Calculated properties

Calculations on a film with its surfaces parallel to the (100) planes of In₂NP (thickness t ≈ 8 Å (ordered-cell indices)) with DFT (LDA) yield a conduction band minimum below the vacuum level of 4.74 eV.
Calculations on an intermetallic PdNi(112̄0) slab (R3̄m) (6.6 Å slab) with DFT-PBEsol yield a calculated bandgap of 0.00 eV.
Calculations on a neutral Ta vacancy (site 1 of 2) in KLiTa2O6 (R3) (30-atom cell, from the pure elements) with r2SCAN+D3(BJ)-ATM (remark: doubtful: it includes the strain energy of another functional's geometry) yield an E_form of 17.20 eV.
Calculations on the (100) face of lead tin selenide PbSn₄Se₅ (I4/mmm) (8.5 Å slab) with DFT (LDA) (remark: doubtful: the k-points may have missed a band edge, or a crossing of bands) yield an IP of 4.74 eV.
Calculations on the (010) face of lithium aluminum gallium oxide Li₃Al₂GaO₆ (C2/m) (8.5 Å slab) with DFT (r2SCAN) yield a mean distance to the closest neighbouring atom of 1.881 Å, a slab thickness d between the centres of the outermost atoms of 7.188 Å and a smallest interatomic separation of 1.756 Å.
Calculations on ordered Cd₀.₆Zn₀.₄S₀.₆Te₀.₂Se₀.₂ (P1) with DFT-PBEsol yield an excess enthalpy over a mechanical mixture of Cm Cd₃Zn₂S₃Se₂ and Cm Cd₃Zn₂S₃Te₂ of 2.661 meV/atom.
With DFT-PBEsol, we obtain for the (010) face of platinum palladium nickel silicide PtPd₃Ni₂Si₃ (Amm2) (15.9 Å slab) a mean distance to the closest neighbouring atom of 2.342 Å, a slab thickness d between the centres of the outermost atoms of 14.65 Å and a smallest interatomic separation of 2.271 Å.
Calculations on an ordered Sc₀.₆In₀.₄N(100) slab (C2/m) (9.2 Å slab) with WC yield a workfunction of 4.96 eV.
Calculations on an intermetallic PdFe(112̄0) slab (R3̄m) (6.8 Å slab) with EAM (force field) yield a surface energy σ of 1.82 J/m^2.
Calculations on cubic boron monoarsenide with DFT-PBEsol yield a calculated bandgap of 1.08 eV. Measurements on it find a band gap of 1.82 eV (cubic (zinc blende), single crystal, 300 K, UV-visible absorption).
With DFT-PBEsol, we obtain for a neutral P monovacancy (V_P) (site 3 of 3) in tetragonal trizinc diphosphide (40-atom supercell, P-rich conditions) (remark: doubtful: it includes the strain energy of another functional's geometry) an E_form of 2.73 eV.
With WC, we obtain for a Bi-for-Sn substitution (Bi_Sn) in magnesium tin antimonide MgSnSb₂ (R3m) (sublattice concentration 1/7) (remark: doubtful) a density of states within about 0.4 eV of the Fermi energy of 0.251 states/eV per atom.
With DFT (LDA), we obtain for a sheet of GeO an IP of 5.92 eV.
Calculations on the (112̄0) face of lead germanide PbGe₃ (P3m1) (10.5 Å slab) with DFT-PBEsol yield a mean distance to the closest neighbouring atom of 2.574 Å, a slab thickness d between the centres of the outermost atoms of 9.525 Å and a smallest interatomic separation of 2.419 Å.
With DFT (LDA), we obtain for a Bi-for-Te substitution (Bi_Te) (site 3 of 3) in ordered GaTe₀.₇₅Se₀.₂₅ (P3̄m1) (sublattice concentration 1/18) a calculated HOMO-LUMO energy gap ΔE_HL of 0.000 eV.
Calculations on ordered Si₀.₅Ge₀.₅O₂ (C222₁) with DFT-PBEsol yield a CBM effective mass of 0.54 m0.
With revPBE, we obtain for the (100) surface of ZrTiCoSi2 (I-4m2) (5.6 Å film) a workfunction of 3.52 eV.
With DFT-PBE, we obtain for Zr substituting for Ta (7-fold site) in TaNbO5 (Pmm2) (1 in 4) a calculated largest gap near E_F of 1.810 eV and a calculated HOMO-LUMO energy gap ΔE_HL of 0.000 eV.
With hybrid DFT (HSE06), we obtain for hexagonal Li3P (P63/mmc) (under +2% of biaxial strain in the (0001) plane) a calculated largest gap near E_F of 1.444 eV and a calculated HOMO-LUMO energy gap ΔE_HL of 1.444 eV.
With DFT (LDA), we obtain for a metallic silver(101̄1) slab (R3̄m) (9.8 Å slab) a calculated bandgap of 0.00 eV. When bulk Ag (Fm-3m) is measured, the band gap is 0 eV (a metal, no gap).
Calculations on intermetallic BeTiNi₂ (P4/mmm) with PET-OMat-S (machine-learned potential) yield a formation energy per atom of -0.40 eV atom⁻¹.
With revTPSS, we obtain for La4CuPtO8 (Cmmm) a magnetization M of 0.00 μ_B/atom.
Calculations on an ordered Mg₀.₂Cd₀.₈Se₀.₆Te₀.₄(112̄0) slab (R3m) (8.8 Å slab) with DFT-PBE yield an IP of 5.57 eV.
Calculations on the lithium bismuth barium nitride LiBiBa₆N₂ (P6̄m2) with DFT-PBEsol yield an excess enthalpy over a mechanical mixture of P63/mmc LiBa₃N and P63/mmc BiBa₃N of 41.96 meV/atom.
With WC, we obtain for NaLi₅Cl₄Br₂ (C2/m) (remark: doubtful: it includes the strain energy of another functional's geometry) a formation energy per atom of -1.79 eV atom⁻¹.
With DFT-PBEsol, we obtain for a neutral O interstitial defect (Oᵢ) in wurtzite gallium mononitride (P6₃mc) (36-atom supercell, Ga-rich conditions) an E_form of 1.71 eV.
With PW91, we obtain for a sheet of In2SeS (P63mc) (1 layer) (remark: doubtful) a conduction band minimum below the vacuum level of 4.47 eV.
With r2SCAN+D3(BJ), we obtain for a two-dimensional structure of tetragonal copper monoiodide (3-layer) a mean distance to the closest neighbouring atom of 2.641 Å, a geometric thickness (center to center of the outermost atoms) of 16.19 Å and a mean spacing of neighbouring layers of 6.391 Å.
Calculations on Y3AlF12 (Im-3m) with DFT (r2SCAN) yield a volume per atom of 18.4 Å³/atom.
With PBE+D3, we obtain for an Al₂NP(112̄0) slab (P3m1) (5.2 Å slab) an IP of 5.39 eV.
With rVV10, we obtain for a P-for-O substitution (P_O) in montroydite (mercury monoxide) (sublattice concentration 1/16) a substitutional energy of 2.05 eV.
Calculations on the cadmium mercury zinc telluride CdHgZnTe₃ (Imm2) with DFT-PBEsol yield a bulk modulus of 44 GPa.